DFT results

## Sr2FeNbO6 [Fm-3m]
HSE06 results
remark: not the ground state
density: 5.583 g/cm³

## Ti4Si3Ge [Cm]
AM05 results
remark: doubtful: it includes the strain energy of another functional's geometry
energy of mixing from TiSi and TiGe in the Cmcm structure: 9.220 meV/atom

## GaIn3As3Sb [Cm]
WC results
energy of formation: -0.20 eV per atom

## Mg2Sc4Pd3Zn3 [Imm2]
r²SCAN results
energy of formation: -0.60 eV per atom

## CoRh3Si8 [Pm-3m]
r2SCAN+rVV10 results
remark: doubtful: it includes the strain energy of another functional's geometry
energy of formation: -0.48 eV per atom

## Ba2TiFeO6 [Fm-3m]
optB86b-vdW+SOC results
density of states within about 0.2 eV of the Fermi level: 0.349 states/eV per atom
largest spin moment on one atom: 2.761 μB
largest orbital moment on one atom, in size: 0.026 μB

## B1 hafnium nitride
PBEsol results
density of states within about 0.2 eV of the Fermi level: 0.300 states/eV per atom
mean Fermi velocity: 11.03 10⁵ m/s
Drude plasma energy (mean over directions): 9.313 eV
resistivity times mean free path, ρλ (mean over directions): 6.478 10⁻¹⁶ Ω m²
measured: HfN (Fm-3m): plasma energy = 8.01 eV (film, 295 K, Drude-Lorentz fit to published optical spectra)

## SnSi13 [R3m], same cell size and shape as GeSi13
rVV10 results
theoretical band gap: 0.00 eV

## Ti3ZnN [P6_3/mmc]
PET-OMat-S (machine-learned potential) results
elastic constant C44: 38.53 GPa
Poisson's ratio (Hill average): 0.296
longitudinal speed of sound in a polycrystal: 6.293 km/s
transverse speed of sound in a polycrystal: 3.388 km/s
elastic Debye temperature: 468.1 K

## Pb2SnZnTe4 [Pm]
r²SCAN results
volume: 38.6 Å³ per atom

## Hf2ZrGa3Al6 [Fmmm]
PET-OMat-S (machine-learned potential) results
lowest optical phonon at the zone centre (negative if imaginary): 66.77 cm⁻¹

## CsOsF6 (cesium hexafluoroosmate(V)) [R-3], +3% [1-100] uniaxial strain, lateral dimensions fixed
HSE06 results
theoretical band gap: 3.71 eV